## ZnHfN2 (space group P3m1), +4.5% uniaxial strain along [0001]
evGW0@r2SCAN results
calculated band gap E_g: 3.04 eV

## Sn3TiS7Te (space group P3m1)
HSE06+D3(BJ) results
remark: doubtful: it includes the strain energy of another functional's geometry
formation energy: -0.70 eV atom⁻¹

## gold gallium aluminum antimonide (AuGa4AlSb6) (space group P3m1)
PET-OMAD-S (machine-learned potential) results
formation energy: -0.06 eV atom⁻¹

## Li2LaBiTe4 (space group P2/m)
BEEF-vdW results
atomic volume: 31.4 Å^3/atom

## niobium molybdenum oxide (Nb2MoO8) (space group P1), +2.4% (001) biaxial strain, out-of-plane dimension fixed
MN12-SX results
calculated minimum direct band gap: 4.213 eV

## lanthanum indium germanide (La2InGe) (space group P4/mmm)
r²SCAN results
D_calc: 6.816 g/cm³
average distance from each atom to its closest neighbor: 3.232 angstrom
unit-cell parameter a: 3.990 angstrom
c-axis length: 7.121 angstrom
⟨d⟩ from the Ge site to its 8 NNs: 3.224 angstrom

## VHf2S3Se3 (space group P3m1)
optB88-vdW results
total magnetic moment per atom: 0.12 μB/atom

## La2AgF8 (space group C2/m)
PET-MAD-S 1.6 (machine-learned potential) results
frequency of the lowest Γ-point optical mode (negative values denote imaginary frequencies): 11.74 1/cm

## Ru2Ge3 (space group P-4c2)
GGA-PBEsol results
remark: without LO-TO splitting
top zone-centre optical mode: 331 1/cm

## lead hafnium titanium oxide (Pb2HfTiO6) (space group Imm2), under 4 GPa pressure
r²SCAN results
atomic volume: 13.7 Å^3/atom

## SrTiN2 (space group P4/nmm)
HSE results
calculated band gap E_g: 1.90 eV
lab value: band gap 1.63 eV (polycrystal, optical absorption edge)

## gold tantalum selenide (Au3TaSe4) (space group P-43m)
GGA-PBEsol results
harmonic mean of the directional hole effective masses: 0.402 m0
G_H: 17.76 GPa
Hill-averaged Young's modulus: 45.59 GPa
elastic modulus C11: 68.27 GPa
elastic modulus C12: 18.56 GPa

## potassium platinum sulfide (K2PtS2) (space group Immm), +1% biaxial strain parallel to (010)
GGA-PBEsol results
calculated band gap E_g: 1.14 eV

## ZrAgCu intermetallic (space group I4mm)
GGA-PBEsol results
frequency of the lowest Γ-point optical mode (negative values denote imaginary frequencies): 147.4 1/cm

## Ni5Al3 (space group Cmmm), -1% biaxial strain in the (100) plane
EAM (force field) results
frequency of the lowest Γ-point optical mode (negative values denote imaginary frequencies): 120.2 1/cm

## tricalcium dinitride (Ca3N2) (space group P-3m1)
r²SCAN results
atomic volume: 17.2 Å^3/atom